| Formula | Space group | Case | expt. | Functional | Remark | Result |
|---|---|---|---|---|---|---|
| Cu2InAlO4 (copper indium aluminum oxide) | P-3m1 | (10-10) surface plane, 10.6-Å-thick slab | - | r2SCAN+D3(BJ)-ATM | - | ionization potential 4.9 eV |
| Ti2Nb2CN3 | I4/mmm | - | - | MS2 | doubtful: it includes the strain energy of another functional's geometry | formation energy -1.3 eV/atom |
| SnSiO4 | Cmmm | - | - | rigid-ion Morse (force field) | - | volume 10 Å³/atom |
| CdHgZnS3 (cadmium mercury zinc sulfide) | P3m1 | - | - | Stillinger-Weber (force field) | - | shear modulus (Hill average) 32.73 GPa; Young's modulus (Hill average) 86.00 GPa; elastic constant C11 127.5 GPa; elastic constant C12 53.31 GPa; elastic constant C13 50.87 GPa; elastic constant C33 127.8 GPa |
| Ta2O5 | Cmmm | (010) surface, 13.0 Å film | Ta2O5 (phase not stated): electron affinity 3.3 eV | GGA-PBE | - | electron affinity 4.6 eV |
| PdNiSi2 (palladium nickel silicide) | P2_1 | (001) surface plane, 9.3-Å-thick slab | - | GGA-PBE | - | density of states within about 0.2 eV of the Fermi level 0.439 states/eV per atom |
| Pb4HfZrTi2O12 | I4mm | - | - | MACE-MPA-0+D3(BJ) (machine-learned potential) | - | formation energy -2.6 eV/atom |
| In2GaAl9N12 (indium gallium aluminum nitride) | P31m | - | - | GGA-PBEsol | - | electron effective mass 0.27 m_e |
| Fe-Pt-Pd compound Fe2PtPd | Pmmm | (110) surface plane, 4.3-Å-thick slab | - | LDA | - | density of states within about 0.2 eV of the Fermi level 1.032 states/eV per atom; largest spin moment on one atom 2.856 μB |
| Li2TaNbN4 (lithium tantalum niobium nitride) | C2/m | - | - | MACE-MPA-0 (machine-learned potential) | without LO-TO splitting | highest zone-center phonon 634 cm-1 |
| lithium niobate-type MgTiO3 | - | - | MgTiO3 (R-3): formation enthalpy -1570 kJ/mol (298 K, Kubaschewski's thermochemical tables) | GGA-PBEsol | - | formation energy -3.1 eV/atom |
| MoSn2S6 (molybdenum tin sulfide) | R-3 | 2D slab, 2-layer stack | - | rev-vdW-DF2 | doubtful: the cells may differ in a second way, such as a distortion that only some of them made, so their differences needn't come from the stated change | cleavage energy 0.3 J/m2 |
| Cu4SiGeO8 | I-4m2 | - | - | vdW-DF-cx | - | formation energy -1.2 eV/atom |
| 2H-SiC | P63mc | (11-20) surface, 7.7 Å film, hydrogen-capped | - | WC | - | ionization potential 5.2 eV |
| Ga2Al5P2As5 | Cm | neutral As monovacancy (site 1 of 5), relative to the pure elements, supercell of 42 atoms | - | SevenNet-0 (machine-learned potential) | - | formation energy 3.4 eV |
| CrTaS4 (chromium tantalum sulfide) | P-6m2 | neutral antisite Cr on the Ta sublattice, relative to the pure elements, supercell of 24 atoms | - | PET-OMat-S (machine-learned potential) | doubtful: it includes the strain energy of another functional's geometry | formation energy 0.8 eV |
| (010) SiO2 surface | Cc | 12.8-Å-thick slab | SiO2 (phase not stated): electron affinity 0.9 eV | HSE06@PBE | - | electron affinity 3.9 eV |
| HfTiO4 (hafnium titanium oxide) | P-42_1m | (100) surface plane, 4.8-Å-thick slab | - | GGA-PBE | - | electron affinity 4.1 eV |
| Sc3BiO6 (scandium bismuth oxide) | R3 | neutral antisite Sc on the Bi sublattice, relative to the pure elements, supercell of 40 atoms | - | GGA-PBEsol | - | formation energy -5.6 eV |
| WMoN2 (tungsten molybdenum nitride) | P3m1 | (11-20) surface plane, 8.7-Å-thick slab | - | GGA-PBE | - | density of states within about 0.2 eV of the Fermi level 0.544 states/eV per atom |
| MgZnO2 (magnesium zinc oxide) | P3m1 | neutral Zn monovacancy, 36 atoms per supercell | - | AM05 | - | net spin moment of the cell 2 μB; largest spin moment on one atom 0.284 μB |
| VPtSi (vanadium platinum silicide) | - | (110) thin film, slab thickness of about 8 Å, indexed in the ordered cell, Si atoms nearest the surface replaced with Pb | - | GGA-PBEsol | - | work function 4.5 eV |
| Ta2WCN2 | Amm2 | - | - | r²SCAN | - | density of states within about 0.2 eV of the Fermi level 0.044 states/eV per atom |
| double perovskite La2CoRuO6 | - | - | - | GGA-PBE | - | magnetic moment 0.5 μB/atom |